Computed values

Boltzmann equation in r2SCAN predicts that tetragonal ZnCu2SiSe4 in I-4, tetragonal (temperature: 300) has an average κL (r2SCAN, 300 K) of 5 W/m·K, a lattice thermal conductivity along the least conductive direction at 300 K (BTE, r2SCAN) of 4.98 W/m·K, a lattice thermal conductivity anisotropy ratio κ_max/κ_min at 300 K (BTE, r2SCAN) of 1.02, a mean phonon Γ/ω at 300 K (r2SCAN BTE) of 2.3 % and a relative coherence contribution to the lattice thermal conductivity at 300 K (BTE, r2SCAN) of 2 %.
GGA-PBEsol predicts that NbMnCo2 in Fm-3m has a phonon contribution to the resistivity at T = 300 K along the best-conducting axis of 15.73 μΩ-cm, a mean spin polarisation of the phonon-limited current of -28 %, a magnitude of the mean phonon-limited current spin polarization of 28 % and a largest phonon-limited transport spin polarisation along any direction of 28 %.
r²SCAN predicts that LuMgPd2 in P4/mmm has a bandwidth of hyperbolic dispersion of 0.00 eV, a CIELAB chroma C*ab of 10, a perceptual lightness L* of 80, a red–green coordinate a* of 0.00, a CIELAB yellow-blue coordinate b* of 10 and a minimum plasma energy over polarizations of 6.12 eV.
r2SCAN+rVV10 predicts that rhombohedral TaCsF6 in R-3, rhombohedral has a formation energy per atom of -3.56 eV atom⁻¹.
HSE predicts that hexagonal NaH in P63/mmc, hexagonal has a calculated Eg (direct) of 5.09 eV.
r2SCAN+rVV10 gives tetragonal Pt2SrSi2 in P4/nmm, tetragonal a formation energy per atom of -0.97 eV atom⁻¹.
GGA-PBEsol gives tetragonal Be2RbSb2 in I4/mmm, tetragonal an electrical resistivity at 300 K of 34.2 μΩ-cm.
rev-vdW-DF2 gives tetragonal In2MgTe4 in P-42m, tetragonal a formation energy per atom of -0.45 eV atom⁻¹.
HSE predicts that rhombohedral Cd2Ca2P2Te in R-3m, rhombohedral has a calculated Eg (direct) of 1.81 eV.
DFT-LDA gives rhombohedral CsPCl6 in R-3m, rhombohedral a 1/α at 30.4 nm (TDDFT) of 186.9 nm, a 1/α at 58.4 nm (TDDFT) of 10.4 nm, a R(30.4 nm) from TDDFT of 0.41 %, a R(58.4 nm) from TDDFT of 10.6 % and a ratio of the absorption depth at 30.4 nm to that at 58.4 nm of 18.0.
r²SCAN gives tetragonal NiCr3H4 in P4/mmm, tetragonal a D_calc of 5.82 g cm⁻³, an energy relative to competing phases of 40 meV per atom, a crystal binding energy relative to isolated atoms of 3.02 eV atom⁻¹ and a N(EF) of 0.27 per eV per atom.
HSE gives orthorhombic BeCsBr3 in Immm, orthorhombic a calculated Eg (direct) of 6.18 eV.
r2SCAN+rVV10 predicts that HfGe2Te4Se in Cmcm has a D_calc of 6.48 g cm⁻³ and a crystal binding energy relative to isolated atoms of 3.89 eV atom⁻¹.
r²SCAN predicts that monoclinic GePN3 in Cc, monoclinic has a D_calc of 4.03 g cm⁻³ and a crystal binding energy relative to isolated atoms of 4.60 eV atom⁻¹.
r²SCAN gives CaNi2As2 in I4/mmm an imaginary part of the interband dielectric function averaged over 800–2500 nm of 17.6, a spectrally averaged (700–1350 nm) volume-normalised absorption of a small nanosphere in water of 8.3 μm² per μm³ and a spectrally averaged (400–700 nm) volume-normalised absorption of a small nanosphere in water of 23.5 μm² per μm³.
r2SCAN+rVV10 predicts that orthorhombic LiSbSCl2 in Cmcm, orthorhombic has a formation energy per atom of -1.21 eV atom⁻¹.
GW (G₀W₀@r2SCAN) predicts that orthorhombic SnCaSr in Pnma, orthorhombic (start: r²SCAN) has a calculated band gap of 0.82 eV.
HSE gives NaCl-type LiH a calculated band gap of 3.97 eV.
an independent-particle absorption spectrum (r2SCAN+rVV10, shifted to G0W0's gap) predicts that monoclinic ThTe3 in P21/m, monoclinic has a difference in optical absorption threshold between polarizations of 0.53 eV, a photovoltaic efficiency limit for an absorber thickness of 500 nm of 28.0 %, an optical absorption coefficient α at 1064 nm of 0.00 per μm, a 1064 nm birefringence of 1.109, a n(1064 nm) of 3.27 and a calculated offset of the absorption edge above Eg of 0.16 eV.
HSE predicts that hexagonal RbPbCO3F in P-6m2, hexagonal has a calculated band gap of 4.45 eV. As measured, RbPbCO3F (P-6m2) has a band gap of 4.1 eV (powder, 295 K, diffuse reflectance absorption edge).
a calculation of effective masses (r2SCAN on HSE06+D3's structure, without spin-orbit coupling) gives monoclinic In2HgSe4 in P21/m, monoclinic an average effective mass of holes of 0.49 m0, a conduction-band density of states effective mass of 0.10 m0, a m*e along the lightest axis of 0.10 m0, a largest principal value of the conduction-band effective mass tensor of 0.13 m0, a vertical energy gap from the conduction band edge to the next band up of 0.85 eV and a m*_DOS,h of 1.15 m0.
PBEsol, quasi-harmonic to first order gives hexagonal OsZrP in P-62m, hexagonal a mean linear CTE (300–1000 K, PBEsol) of 9.6 ppm/°C, an αL (directional mean, 300 K, PBEsol) of 9.1 ppm/°C and an average Grüneisen parameter at 300 K (PBEsol) of 2.64.
r2SCAN+rVV10 predicts that trigonal ZrNa2Br6 in P-31m, trigonal (remark: without LO-TO splitting) has a highest-frequency Γ mode without LO–TO splitting of 232 cm-1.
r²SCAN predicts that tetragonal NiNb4Si in P4/mcc, tetragonal has a √⟨v_F²⟩ of 2.20 10⁵ m/s.
r2SCAN, of the electrons alone, at long wavelengths gives monoclinic MoTaRbO6 in Cc, monoclinic a refractive index n of 2.079 and a birefringence magnitude of 0.105.
r²SCAN predicts that monoclinic SnMgGeO5 in C2/c, monoclinic has a V/N of 12.9 Å3/atom.
r²SCAN gives tetragonal Ag2Na2KCl5 in I4/mmm, tetragonal an energy relative to competing phases of 38 meV per atom.
GGA-PBEsol predicts that monoclinic Nb3KS6 in P21/m, monoclinic (wavelength: 555, thickness: 200) has a CIELAB yellow-blue coordinate b* of -12, a CIELAB chroma C*ab of 12, an α_sol (flat surface) of 72 %, a visible light transmittance of a film 200 nm thick of 10 %, a bandwidth of hyperbolic dispersion of 0.33 eV and an absolute reflectance anisotropy between polarizations at 555 nm of 7 points.
r²SCAN gives rhombohedral K3SbS4 in R3m, rhombohedral a net spin moment of 0.00 μB per atom.
r2SCAN+rVV10 predicts that orthorhombic SrKSb in Pnma, orthorhombic has a shear modulus G of 11.1 GPa and an elastic modulus of 28.5 GPa.
r²SCAN gives rhombohedral GaLaO3 in R-3c, rhombohedral a formation energy per atom of -2.96 eV atom⁻¹.
PBEsol, harmonic gives ScAuSi in P63mc (element: Au) a lowest Γ-point optical phonon frequency (PBEsol, negative if imaginary) of 85 cm-1, a highest Γ-point phonon frequency without LO-TO splitting (PBEsol) of 313 cm-1, a lowest cell-doubling zone-boundary phonon frequency from PBEsol (imaginary frequencies given as negative) of 62 cm-1, a largest imaginary phonon frequency from PBEsol (shown as negative, 0 if none) of 0 cm-1, a highest phonon frequency calculated with PBEsol of 348 cm-1 and a ⟨ωph⟩ from PBEsol of 193 cm-1.